First-principles data

| Crystal | Symmetry | Case | Method | Remark | Atomic volume [Å^3/atom] | measured |
|---|---|---|---|---|---|---|
| YbBi2O4I | P4/mmm | - | MACE-MPA-0 (machine-learned potential) | - | 19.6 | volume = 17.92 Å³/atom (diffraction) |
| GdAgOSe | P4/nmm | - | PBEsol | - | 17.9 | - |
| TlPb$_2$F$_5$ | I4/mmm | - | vdW-DF3-opt2 | - | 18.4 | - |
| CaIr$_2$In$_2$ | I4/mmm | +2% [001] uniaxial strain | SevenNet-0 (machine-learned potential) | - | 22.2 | - |
| Mn$_2$Ga$_5$ | P4/mbm | +2.4% equibiaxial strain in (110) | MACE-MPA-0 (machine-learned potential) | - | 15.6 | unstrained Mn2Ga5 (P4/mbm): volume = 15.19 Å³/atom (293 K, diffraction) |
| Al$_3$B$_3$Sb$_4$As$_2$ | P3m1 | - | PET-OMat-S (machine-learned potential) | - | 22.2 | - |
| paraelectric BaAl$_2$O$_4$ | - | -1.2% equibiaxial strain in (0001) | HSE06 | - | 14.6 | unstrained BaAl2O4 (P6322): volume = 14.82 Å³/atom (diffraction) |
| Mg$_2$HfIn | P4/mmm | - | MACE-MPA-0 (machine-learned potential) | - | 21.5 | - |
| Nb3VO8 | Pmmm | -0.8% uniaxial strain along [100] | PBEsol | doubtful | 11.2 | - |
| ordered In$_{0.25}$Ga$_{0.75}$TlSe$_2$ | P3m1 | - | HSE06+D3 | - | 28.6 | - |
| MnAu$_3$Ga | P2$_1$/m | - | HSE06 | - | 16.9 | - |
| InAl$_2$AsSb$_2$ | Cm | - | PET-OMat-S (machine-learned potential) | - | 29.7 | - |
| C$_{18}$H$_{14}$N$_2$S$_4$ | P2$_1$/c | +1% equibiaxial strain in (100) | rVV10 | - | 11.1 | unstrained C18H14N2S4 (P21/c): volume = 11.28 Å³/atom (295 K, diffraction) |
| GdAgSe$_2$ | I4$_1$md | - | MACE-MPA-0 (machine-learned potential) | - | 25.5 | - |
| VOF$_3$ | Aem2 | - | rev-vdW-DF2 | doubtful | 12.7 | VOF3 (P21/c): volume = 13.02 Å³/atom (183 K, diffraction) |
| Sb$_2$Se$_2$Te | R3m | - | PET-OMAD-S+D3(BJ) (machine-learned potential) | - | 26.4 | volume = 28.79 Å³/atom (diffraction) |
| GaIn$_5$As$_3$Sb$_3$ | Pmm2 | +2.4% [100] uniaxial strain | PBEsol | - | 30.7 | - |
| RuCoNiAl$_3$ | P$\bar{3}$m1 | P$\bar{3}$m1-ordered, unlike-pair fraction 0% | r2SCAN | - | 12.1 | - |
| Nb$_7$C$_2$N$_5$ | Immm | +2% equibiaxial strain in (010) | PBEsol | - | 11.0 | - |
| Ga$_2$AlN$_3$ | P3m1 | +1% equibiaxial strain in (0001) | HSE06 | - | 11.2 | - |
| Mn$_3$CuAl$_4$ | Pmmm | -2.4% equibiaxial strain in (001) | SevenNet-l3i5 (machine-learned potential) | - | 12.3 | - |
| GaZnPdIr2FeTi2 | I212121 | +1.2% uniaxial deformation along [100] | PBEsol | - | 13.6 | - |
| Ta$_2$V$_3$N$_5$ | P$\bar{6}$m2 | - | r2SCAN | - | 9.5 | - |
| KNaZn3O4 | Cm | - | MACE-MPA-0 (machine-learned potential) | - | 14.2 | - |
| CrB-type VB | Cmcm | -1.5% uniaxial strain along [100] | SCAN+rVV10 | - | 8.8 | unstrained VB (Cmcm): volume = 9.43 Å³/atom (diffraction) |
| CaYPd$_2$Sn$_2$ | P$\bar{3}$m1 | - | SOGGA | - | 21.6 | - |
| R-Nb$_2$O$_5$ | - | -0.75% equibiaxial strain in (100) | r2SCAN | - | 13.9 | unstrained Nb2O5 (C2/m): volume = 14.64 Å³/atom (diffraction) |
| Ir$_3$PtPd$_3$Al | C2/c | - | r2SCAN | - | 14.4 | - |
| ordered CdSe$_{0.5}$Te$_{0.5}$ | P$\bar{4}$m2 | +2% [100] uniaxial strain | CHGNet 0.3.0+D3(BJ) (machine-learned potential) | - | 31.6 | - |
| NaZnAsO4 | I-4 | - | HSEsol | - | 14.4 | - |
| In4B3P6Sb | R3m | - | PBEsol | - | 20.1 | - |
| LaNi | Cmcm | - | r2SCAN | - | 22.7 | - |